{"formula": "AlLiHO", "sg": "P-3m1, #164", "xc": "r²SCAN+rVV10", "calculated VBM–CBM gap [eV]": 0.0}
{"formula": "FeNi2F7", "sg": "P4/mmm, #123", "xc": "r²SCAN+U", "calculated Eg (direct) [eV]": 2.65}
{"formula": "AlIn2MnTi4(111) surface", "sg": "P4/mmm, #123", "xc": "DFT-r2SCAN", "γ_surf [J m-2]": 1.6}
{"formula": "InVO4", "sg": "Cmcm", "xc": "DFT-r2SCAN", "shear modulus μ [GPa]": 45, "Young's modulus of elasticity [GPa]": 116}
{"formula": "Cu4Nb", "sg": "C2/m, #12", "xc": "DFT-r2SCAN", "calculated VBM–CBM gap [eV]": 0.0}
{"formula": "TaMg2O4", "sg": "P2, #3", "case": "nonmagnetic calculation", "xc": "DFT-r2SCAN", "enthalpy of formation [eV/atom]": -2.9}
{"formula": "Ca2Ru2O7", "sg": "Ima2", "xc": "DFT-r2SCAN", "net magnetization per magnetic atom after relaxation of the spin directions [μ_B]": 0.00}
{"formula": "LaLi3As2(10-10) surface", "sg": "P63mc, #186", "xc": "DFT-r2SCAN", "γ_surf [J m-2]": 0.7}
{"formula": "ScCa3", "sg": "Pbcm, #57", "xc": "DFT-r2SCAN", "volume [Å³ per atom]": 38}
{"formula": "Y4SbO4I", "sg": "C2/m, #12", "xc": "DFT-r2SCAN", "calculated VBM–CBM gap [eV]": 0.0}
{"formula": "Mg2NbN3", "sg": "C2/m", "xc": "DFT-r2SCAN", "electronic contribution to the dielectric constant from r2SCAN": 8.35}
{"formula": "V(AsO4)F", "sg": "C2/c", "xc": "r²SCAN+U+rVV10", "enthalpy of formation [eV/atom]": -2.0}
{"formula": "CdFe2Te4", "sg": "I-4", "xc": "r²SCAN+rVV10", "volume [Å³ per atom]": 31}
{"formula": "IrZr4Si4", "sg": "C2/m, #12", "xc": "DFT-r2SCAN", "shear modulus μ [GPa]": 95, "Young's modulus of elasticity [GPa]": 239}
{"formula": "ScCr2Co", "sg": "Cm", "xc": "DFT-r2SCAN", "volume [Å³ per atom]": 15}
{"formula": "V2NbC", "sg": "Cmcm, #63", "xc": "PBEsol+DMFT at 600 K with a fixed double counting, paramagnetic", "DMFT bandgap Eg in the PM phase [eV]": 0.0, "mass enhancement m*/m from DFT+DMFT": 1.19, "γ_DMFT per f.u. [mJ/(mol K²)]": 5.6, "DMFT local moment μ_loc (instantaneous) [μ_B]": 1.79, "long-time local moment from DMFT [μ_B]": 0.12}
{"formula": "Cs3SmSb2", "sg": "Pccm", "xc": "DFT-HSE06", "remark": "4f levels left out", "calculated Eg (direct) [eV]": 1.37, "calculated band gap including spin-orbit coupling [eV]": 1.33}
{"formula": "Rh13Mn3Er4B4", "sg": "Amm2, #38", "xc": "DFT-r2SCAN", "remark": "4f moments left out", "maximum local magnetic moment [μ_B]": 3.65, "saturation magnetization [T]": 0.00, "abs(P(EF)) [%]": 0.00, "energy of the lowest non-ferromagnetic order relative to the ferromagnetic state [meV per magnetic atom]": -90}
{"formula": "WAlO3", "sg": "R-3, #148", "xc": "DFT-r2SCAN", "magnetic moment per atom [Bohr magnetons per atom]": 0.0}
{"formula": "tetragonal tungstia", "sg": "P4/ncc, #130", "case": "start: r²SCAN", "measured": "WO3 (P21/c): band gap = 2.75 eV", "xc": "GW (G₀W₀@r²SCAN)", "calculated VBM–CBM gap [eV]": 2.5}
{"formula": "La2Th3", "sg": "Immm", "case": "(001) surface", "xc": "r²SCAN+rVV10", "work function Φ [eV]": 2.7}
{"formula": "ordered BeSe0.5S0.5", "sg": "I-42d, #122", "xc": "diffusion Monte Carlo on cohesion (with LDA's fixed nodes, against r²SCAN)", "diffusion Monte Carlo correction to the cohesive energy [eV/atom]": -0.16}
{"formula": "ReTa2Si(110) surface", "sg": "P42/n, #86", "xc": "DFT-r2SCAN", "work function Φ [eV]": 4.1}
{"formula": "V5B2As(001) surface", "sg": "I4/mcm, #140", "xc": "DFT-PBEsol", "γ_surf [J m-2]": 2.6}
{"formula": "CoLaSi", "sg": "P4/nmm, #129", "xc": "DFT-r2SCAN", "shear modulus μ [GPa]": 35, "Young's modulus of elasticity [GPa]": 84}
{"formula": "CdBeO2", "sg": "P4/nmm", "xc": "DFT-r2SCAN", "volume [Å³ per atom]": 11}
{"formula": "TaCr3S8", "sg": "P-6m2, #187", "xc": "DFT-r2SCAN", "magnetic moment per atom [Bohr magnetons per atom]": 0.1}
{"formula": "Ca2LaGaS5", "sg": "Pnma", "xc": "DFT-r2SCAN", "enthalpy of formation [eV/atom]": -2.0}
{"formula": "M2-phase vanadium(IV) oxide", "measured": "density = 4.05 g/cm³ (VO2(B))", "xc": "r²SCAN+U", "mass per unit volume [g/cc]": 4.65}
{"formula": "BiSr3N", "sg": "P63/mmc, #194", "measured": "BiSr3N (Pm-3m): band gap = 0.89 eV (powder, diffuse reflectance)", "xc": "HSE06 with spin-orbit coupling", "calculated VBM–CBM gap [eV]": 0.7}
{"formula": "SnAlInO4", "sg": "C2/m, #12", "xc": "DFT-r2SCAN", "mass per unit volume [g/cc]": 5.48, "energy above the lowest-energy combination of other phases [meV atom⁻¹]": 60, "cohesive energy Ec [eV/atom]": 5.13}
{"formula": "Bi2Cd2AgNa3O(011) surface", "sg": "Immm, #71", "xc": "DFT-r2SCAN", "γ_surf [J m-2]": 0.4}